{"formula": "Mn5Ge", "sg": "Cmmm, #65", "case": "(131) facet, slab: large", "xc": "BEEF-vdW, on RPBE's structures", "remark": "relaxed again to a volume 9% smaller than its try's", "BEEF-vdW adsorption energy of CH3 [eV]": 0.21}
{"formula": "ZnLu2BaO5", "sg": "Pnma, #62", "xc": "r²SCAN", "theoretical bandgap energy [eV]": 3.54}
{"formula": "MgCs6O4", "sg": "P6_3mc, #186", "xc": "HSE", "theoretical bandgap energy [eV]": 2.80}
{"formula": "ordered Mg0.5Zn0.5Te", "sg": "P-4m2, #115", "xc": "r2SCAN+rVV10", "shear modulus G [GPa]": 17, "Young modulus [GPa]": 46}
{"formula": "Cs2SiP2", "sg": "Ibam", "xc": "HSE", "theoretical minimum vertical gap between the valence and conduction bands [eV]": 2.42, "theoretical band gap including spin-orbit coupling [eV]": 2.01}
{"formula": "MgAg2SiS4", "sg": "I-42m, #121", "xc": "DD-r2SCANH with spin-orbit coupling", "excess of the smallest direct bandgap over the fundamental bandgap at the DD-r2SCANH level [eV]": 0.08}
{"formula": "HoAl3", "sg": "Pm-3m", "case": "(221) surface", "xc": "r²SCAN", "electron work function [eV]": 3.88}
{"formula": "Ni16Mn15Y", "sg": "Fm-3m, #225", "xc": "r²SCAN", "largest site-resolved magnetic moment [Bohr magnetons]": 3.82, "saturation magnetisation μ_0M_s [T]": 2.05, "modulus of the electron spin polarization P(E_F) [%]": 42, "ferromagnetic stabilization energy relative to the lowest competing magnetic order [meV per magnetic atom]": 21}
{"formula": "Mo6LaSe8", "sg": "R-3, #148", "case": "(10-11) facet", "xc": "r²SCAN", "electron work function [eV]": 4.53}
{"formula": "HeBa3In2O6", "sg": "I4/mmm, #139", "case": "(001) facet", "xc": "band alignment in G0W0 (on r2SCAN's bands)", "E_vac − E_VBM at the G0W0 level [eV]": 5.52, "one-shot GW electron affinity at the most stable facet [eV]": 1.70}
{"formula": "In3MgSc5", "sg": "P6_3/mcm, #193", "xc": "r²SCAN", "E_form [eV per atom]": -0.46}
{"formula": "Cs10BiAsS8Cl4", "sg": "Imm2", "case": "(101) surface", "xc": "r²SCAN", "remark": "may be polar", "γ_surf [J/m²]": 0.18}
{"formula": "CsNdCdTe3", "sg": "Cmcm", "xc": "r2SCAN+rVV10", "atomic volume [Å³ per atom]": 38.3, "expt.": "volume = 38.20 Å³/atom (293 K, diffraction)"}
{"formula": "InCu6Ge", "sg": "Pmm2, #25", "xc": "r2SCAN+rVV10", "shear modulus G [GPa]": 49, "Young modulus [GPa]": 131}
{"formula": "In3CuSb2Te2", "sg": "P-4m2, #115", "case": "(001) facet", "xc": "r²SCAN", "VBM depth below vacuum [eV]": 5.42}
{"formula": "BaNd2CoO5", "sg": "Immm", "case": "(015) surface", "xc": "r²SCAN", "γ_surf [J/m²]": 0.93}